First-principles data

Compound, Symmetry, System, measured, Functional, Remark, Result
Pt2Al3, P-3m1, "Cd substituting for Al (6-fold site), 1 in 18", -, SevenNet-0 (machine-learned potential), -, substitution energy 1.4 eV
CdTe, -, "thin film exposing the (110) face, thickness ≈ 12 Å, S substituted for the outermost Te", -, HSE06@PBE, -, ionization energy 5.8 eV
In5As3Sb2, "Cm, monoclinic", -, -, rev-vdW-DF2, -, formation energy -0.1 eV/atom
Cd2HgSeTe2, Imm2, "(010) surface, 6.9 Å film", -, r2SCAN, -, electron affinity 4.1 eV
Mg4ZnO5, "R-3m, rhombohedral", "F_O defect (site 3 of 3), sublattice concentration 1/20", -, PBEsol, -, calculated widest gap near the Fermi level 2.741 eV; calculated gap between filled and empty levels 0.000 eV
AlSe, "C2/m, monoclinic", "two-dimensional crystal, 1 ML", -, rev-vdW-DF2, -, mean electron effective mass 0.34 m_e
β-Ga2O3, "C2/m, monoclinic", "(100) slab, 17.9 Å thick film", "electron affinity = 4 eV (single crystal, (100) face, photoemission spectroscopy)", PBE, -, electron affinity 5.0 eV
TiSi2, Immm, "(010) surface, 15.4 Å film", TiSi2 (Fddd): work function = 4.53 eV (photoemission in ultrahigh vacuum), PBE, -, work function 4.3 eV
TeSe, P4/mmm, "(110) surface, 17.2 Å film", -, WC, doubtful, density of states within about 0.2 eV of the Fermi level 0.601 states/eV per atom
Fe, "Fm-3m, cubic", "(001) slab, 8.5 Å thick film", Fe (phase not stated): mean surface energy = 1.95 J/m² (solid-vapor surface), PBE, doubtful: it includes the strain energy of another functional's geometry, surface energy 3.4 J/m2
InGaP2, "P3m1, trigonal", "neutral Vac_In defect, supercell size: 36 atoms", -, r2SCAN, -, calculated gap between filled and empty levels 0.000 eV
K3TaNb2O9, "Amm2, orthorhombic", -, -, HSE06@PBE, -, calculated band gap 3.9 eV
perovskite GdScO3, -, -, "a = 5.745, b = 7.931, c = 5.481 Å (orthorhombic perovskite, Pnma setting, powder X-ray diffraction, on the paper's own axes), density = 6.638 g/cm³ (perovskite, from unit-cell volume)", PBEsol, -, lattice constant a 5.716 Å; lattice constant b 7.900 Å; lattice constant c 5.446 Å; density 6.758 g/cm³; mean distance to the nearest neighbour 2.115 Å; shortest distance between two atoms 2.074 Å
SrMgCuSb2, "P3m1, trigonal", "Te_Sb defect (next to 1 Cu and 3 Mg), sublattice concentration 1/12", -, PET-OMat-S (machine-learned potential), -, substitution energy -1.4 eV
PbZnO2, "P4mm, tetragonal", "two-dimensional crystal, 4 monolayers", -, rVV10, -, cleavage energy 0.7 J/m2
Cd2Hg3Se2Te3, "Imm2, orthorhombic", "(100) slab, 4.5 Å thick film", -, PBEsol, -, surface energy 0.2 J/m2